Calculated properties

Crystal & Space group & Case & measured & Method & Remark & Result \\
\hline
orthorhombic Ga5 Ir6 Ni1 & Immm, no. 71 & (0 0 1) surface plane, 6.4 Å thick & - & HSE06 & - & net magnetization 0.1 Bohr magnetons per atom \\
B20 PtAl & P213 & Ru substituting for Al, 1 in 16 & - & SevenNet-l3i5 (machine-learned potential) & - & energy of substitution 2.7 eV \\
tetragonal Cd1 O8 Sn7 & P4mm, no. 99 & substitutional Sb impurity at the Sn site (site 1 of 7), 1 in every 14 substituted & - & PET-OMat-S (machine-learned potential) & doubtful: it includes the strain energy of another functional's geometry & energy of substitution 0.9 eV \\
TaNi3 & Pm-3n & Nb substituting for Ta, 1 in 8 & - & LDA & - & DOS within ~0.4 eV of E$_F$ 0.862 states/eV per atom \\
rock-salt TiN & Fm-3m & Rh substituting for Ti, 1 in 16 & - & LAK & - & DOS within ~0.4 eV of E$_F$ 0.457 states/eV per atom \\
monoclinic Hf3 S2 Se3 Te1 & Cm, no. 8 & 2D sheet, 2-layer stack & - & r²SCAN+SOC & - & CBM depth below vacuum 4.9 eV \\
Zr3Ir2RhGa3 & P-62m & (10-10) surface, 12.4 Å film & - & HISS & - & calculated energy gap 0.0 eV \\
In2Ga4AlAs7 & R3m & - & - & HSE06 & - & cell parameter a 4.104 Å; unit-cell edge length c 70.54 Å \\
TiO$_2$-II & - & substitutional K impurity at the Ti site, 1 in every 8 substituted & - & LDA & doubtful: the moment doesn't fit the electron count, so bands are partly filled on this k-mesh & cell spin magnetic moment 1.762 Bohr magnetons; maximum local spin moment 0.579 Bohr magnetons \\
orthorhombic Hf1 O8 Ru1 W2 & Cmm2, no. 35 & (0 1 0) surface plane, 10.3 Å thick & - & r2SCAN & - & work function φ 4.1 eV \\
tetragonal Co1 Nb8 & I4/mmm, no. 139 & - & - & PET-OMat-S (machine-learned potential) & without LO-TO splitting & ω$_{max}$(Γ) 221 1/cm \\
orthorhombic Cd1 S1 Se1 Zn1 & Pmn2$_1$, no. 31 & (1 1 0) surface plane, 14.0 Å thick & Cd0.5Zn0.5S0.5Se0.5 (wurtzite, P63mc): band gap = 2.45 eV (film, 300 K, optical transmission) & PBEsol+D3(BJ) & - & calculated energy gap 1.4 eV \\
monoclinic F6 Mo1 Sr1 & C2, no. 5 & - & - & PBEsol & - & net magnetization 0.2 Bohr magnetons per atom \\
rock-salt KBr & - & (0 0 1) surface plane, 9.8 Å thick & - & r2SCAN & - & optical absorption of the free-standing film at λ = 589 nm 0.000 %; optical absorption of the free-standing film at λ = 193 nm 2.878 % \\
Pt2B & - & (010) film, about 8 Å thick, with Ni for the outermost Pt & - & HSE06 & - & calculated energy gap 0.0 eV \\
tetragonal Au2 Mg3 Pt1 & P4/mmm, no. 123 & (1 0 1) surface plane, 12.1 Å thick & - & BEEF-vdW & doubtful: it includes the strain energy of another functional's geometry & surface formation energy 1.2 J m-2 \\